| crystal | symmetry | system | theory | remark | result | lab value |
|---|---|---|---|---|---|---|
| InGaSe2 | - | sheet | r2SCAN | doubtful | electron affinity 4.14 eV | - |
| Ga3SbBi2 | P3m1, no. 156 | - | PBEsol | - | formation energy -0.02 eV/atom | - |
| TiPtSi | Pnma, no. 62 | - | PBE | - | density 10.01 g/cm³; mean distance to the nearest neighbour 2.485 Å; lattice constant a 6.374 Å; lattice constant b 3.815 Å; lattice constant c 7.398 Å; mean distance from the Ti site to its 15 nearest neighbours 2.964 Å | a = 6.335, b = 3.801, c = 7.336 Å (powder XRD, on the paper's own axes) |
| SnPtS4 | C2/m, no. 12 | -1.5% biaxial strain in the (001) plane | HSE06@PBE | - | theoretical smallest direct gap 2.064 eV | - |
| SiO2 | P6_222, no. 180 | +2.4% biaxial strain in the (10-10) plane, other dimensions held | GLLB-SC | - | theoretical smallest direct gap 9.601 eV | unstrained SiO2 (P42/mnm): optical gap = 8.75 eV (single crystal, 290 K, optical absorption threshold) |
| wurtzite InAs | - | on the lattice of InP | PBE | - | bulk modulus 80 GPa | unstrained InAs (F-43m): bulk modulus = 61 GPa |
| Li2Sn2C3 | R3m, no. 160 | +1.6% biaxial strain in the (0001) plane | PBEsol | - | lattice constant a 3.549 Å; lattice constant c 27.35 Å; density 4.799 g/cm³; mean distance to the nearest neighbour 2.165 Å; shortest distance from Li to its first shell of neighbours 2.139 Å; longest distance from Li to its first shell of neighbours 2.470 Å | - |
| ScLuAl2O6 | P2_1/c, no. 14 | at 9 GPa | r2SCAN | - | volume 10.4 Å³/atom | - |
| ordered Zr0.5Ti0.5Si | Pmn2_1, no. 31 | -1% uniaxial strain along [001] | PBEsol | - | theoretical band gap 0.00 eV | - |
| PtMoTe4 | P-3m1 | - | rev-vdW-DF2 | - | volume 25.6 Å³/atom | - |
| W3ZrSe8 | Pmm2, no. 25 | +1% uniaxial strain along [001] | PBE+D3(BJ) | - | longest distance from Se to its first shell of neighbours 2.690 Å; mean transverse strain -0.170 % | - |
| alpha-Bi | - | - | PBEsol | - | lattice constant a 4.525 Å; lattice constant c 11.65 Å; density 10.08 g/cm³; mean distance to the nearest neighbour 3.080 Å | a = 4.53, c = 11.8 Å (rhombohedral), density = 9803 kg/m³, or 9.803 g/cm³ (rhombohedral) |
| ordered Sn0.5Ge0.5Se | R-3m, no. 166 | - | MACE-MPA-0 (machine-learned potential) | - | volume 25.0 Å³/atom | - |
| MnBi | P6_3/mmc, no. 194 | +2.4% biaxial strain in the (0001) plane | AM05 | doubtful | energy relative to the unstrained cell 9.221 meV/atom | - |
| Mn2RhCoGe2 | P-6m2 | - | PET-OMat-S (machine-learned potential) | - | volume 13.3 Å³/atom | - |
| NaMnAs | P4/nmm, no. 129 | +2.4% biaxial strain in the (110) plane | PBEsol | doubtful: the gap is so narrow that the bands may be inverted | hole mass (harmonic mean over directions) 0.353 m_e | - |